Computed values

USn₂F₈ in C2/m, #12; r²SCAN+rVV10; calculated direct gap Eg^dir: 1.17 eV; bandgap calculated with spin–orbit coupling (SOC): 1.04 eV
SrCuCrSe₃ in P2₁/m, #11; HSE06; calculated direct gap Eg^dir: 1.04 eV
CsAgZrS₃ in P2₁/m, #11; HSE06; calculated direct gap Eg^dir: 1.77 eV; bandgap calculated with spin–orbit coupling (SOC): 1.66 eV
ordered Rb₀.₅K₀.₅S in P6̄2m, #189; HSE06; calculated direct gap Eg^dir: 2.83 eV; bandgap calculated with spin–orbit coupling (SOC): 2.63 eV
Rb₂PbU₃O₁₂ in R3̄m, #166; HSE06; calculated direct gap Eg^dir: 3.11 eV; bandgap calculated with spin–orbit coupling (SOC): 2.89 eV; calculated minimum vertical band gap in the presence of SOC: 2.94 eV
FeAlF₆ in R3̄, #148; HSE06; calculated direct gap Eg^dir: 5.62 eV
vlodavetsite (Ca₂Al(SO₄)₂ClF₂·4H₂O); HSE06; calculated direct gap Eg^dir: 7.30 eV; bandgap calculated with spin–orbit coupling (SOC): 7.23 eV
K6OCl4 in R-3c; HSE06; calculated direct gap Eg^dir: 3.23 eV; bandgap calculated with spin–orbit coupling (SOC): 3.23 eV
Na₂Li₂NpO₄ in C2/m, #12; HSE06; calculated direct gap Eg^dir: 3.11 eV
CsKS₃ in Cmc2₁, #36; HSE06; calculated direct gap Eg^dir: 2.62 eV; bandgap calculated with spin–orbit coupling (SOC): 2.51 eV
CuNiI4 in C2; HSE06; calculated direct gap Eg^dir: 1.13 eV
K₂Na₄Be₂O₅ in P4₂/mnm, #136; HSE06; calculated direct gap Eg^dir: 4.20 eV; bandgap calculated with spin–orbit coupling (SOC): 4.14 eV
Na₂CuSbS₃ in P2₁/c, #14; HSE06; calculated direct gap Eg^dir: 2.13 eV; bandgap calculated with spin–orbit coupling (SOC): 2.12 eV; calculated minimum vertical band gap in the presence of SOC: 2.12 eV; vs experiment: band gap 1.8 eV (monoclinic Na2CuSbS3 type, powder, diffuse reflectance spectroscopy)
C₄H₆N₂OS in P2₁2₁2₁, #19; r²SCAN+rVV10; calculated direct gap Eg^dir: 4.02 eV
Na2Cr2US6 in C2/m; HSE06; calculated direct gap Eg^dir: 1.78 eV
CsPmMgTe₃ in P2₁/m, #11; HSE06 (remark: 4f levels left out); calculated direct gap Eg^dir: 2.30 eV; bandgap calculated with spin–orbit coupling (SOC): 2.03 eV; calculated minimum vertical band gap in the presence of SOC: 2.03 eV